Computed values

2H-vanadium ditelluride
functional: HSE06+D3(BJ)
maximum local spin moment: 1.326 Bohr magnetons

BrCs2F6Fe [I4/mmm, #139]
functional: TASK
maximum local spin moment: 4.294 Bohr magnetons

nickel niobate (NiNb2O6) [Cmmm, #65]
functional: hybrid DFT (HSE06)
remark: not the ground state
maximum local spin moment: 1.725 Bohr magnetons

MnBAsO [Pmc21], at 12 GPa
functional: rMS-RPBEl
maximum local spin moment: 3.280 Bohr magnetons

Ga2CrTeO8 [Cmmm], -2.4% biaxial strain in the (001) plane
functional: TM
maximum local spin moment: 1.959 Bohr magnetons
E_strain: 14.90 meV per atom
mean in-plane stress (negative in compression): -9.502 GPa

PtS6TiV [Cm, #8], same cell size and shape as TiVPtSe6
functional: vdW-DF-cx
maximum local spin moment: 1.113 Bohr magnetons

Ga5RuU [P4/mmm, #123]
functional: DFT (LDA)
remark: not the ground state; doubtful
maximum local spin moment: 0.712 Bohr magnetons

Co2CrGaO6 [R3, #146], -0.8% (0001) biaxial strain
functional: vdW-DF-C09
maximum local spin moment: 2.422 Bohr magnetons

F6In2MnZn [Fm-3m, #225]
functional: hybrid DFT (HSE06)
maximum local spin moment: 4.449 Bohr magnetons

AlNa2NiO4 [P2/m, #10]
functional: DFT-PBEsol
remark: not the ground state
maximum local spin moment: 0.763 Bohr magnetons

GeMn3Te4 [I-42m, #121]
functional: DFT (r2SCAN)
remark: not the ground state
maximum local spin moment: 4.585 Bohr magnetons

C4H12Cl2CoN20 [P4nc, #104]
functional: DFT-PBEsol
maximum local spin moment: 0.832 Bohr magnetons

Cl3FeRb [Pm-3m, #221], uniaxial strain ε = -1.5% along [001]
functional: LDA+U
maximum local spin moment: 3.586 Bohr magnetons
expt.: unstrained Cl3FeRb (P63/mmc): ordered moment 2 μB (for Fe, 1.6 K, neutron powder diffraction)

F6RaV [R-3m, #166]
functional: PBEsol+SOC
maximum local spin moment: 0.950 Bohr magnetons
maximum absolute local orbital moment: 0.078 Bohr magnetons

AgF6LiV [P312, #149]
functional: DFT (r2SCAN)
maximum local spin moment: 1.136 Bohr magnetons

CuNdSn3 [I4mm, #107]
functional: PBEsol+SOC
remark: not the ground state
maximum local spin moment: 3.255 Bohr magnetons
maximum absolute local orbital moment: 2.995 Bohr magnetons